Computed values

## CdGa₄Sb₄S (R3m)
HSE06 with spin-orbit coupling results
share of the conduction edge's spins on one axis in HSE06: 50 %
spin splitting at the conduction edge in HSE06: 0.000 meV
band gap with spin-orbit coupling in HSE06: 0.35 eV
spin splitting at the valence edge in HSE06: 0.000 meV
linear coefficient of the valence edge's spin splitting in HSE06: 0.01 eV Å
linear coefficient of the conduction edge's spin splitting in HSE06: 0.09 eV Å

## stannite Cu2HgGeTe4 (I-42m)
HSE06 with spin-orbit coupling results
share of the conduction edge's spins on one axis in HSE06: 50 %
overall share of the conduction edge's spins on one axis in HSE06: 50 %
valley splitting of the valence edge in HSE06: 0.000 meV
excess of the least direct gap over the band gap with spin-orbit coupling in HSE06: 0.00 eV

## Bi₃InSe₆ (R3m)
HSE06 with spin-orbit coupling results
share of the conduction edge's spins on one axis in HSE06: 50 %
spin splitting at the conduction edge in HSE06: 112 meV
band gap with spin-orbit coupling in HSE06: 0.15 eV
share of the valence edge's spins on one axis in HSE06: 50 %
spin splitting at the valence edge in HSE06: 98 meV
linear coefficient of the valence edge's spin splitting in HSE06: 1.89 eV Å
experimental value: Bi1.5In0.5Se3 (alloy, R-3m): band gap = 0.6 eV (film, optical)